When the (01-12) surface of Y2Rh3Ge (R-3m) is calculated with r2SCAN meta-GGA, the surface energy per unit area is 1.56 J m-2. When CF-type CaAl2O4 is calculated with an estimate of Ce³⁺'s light (PBEsol ΔSCF and a learned potential's force constants, scaled to measurement), the estimated photon energy of 5d → 4f emission from trivalent cerium is 2.28 eV.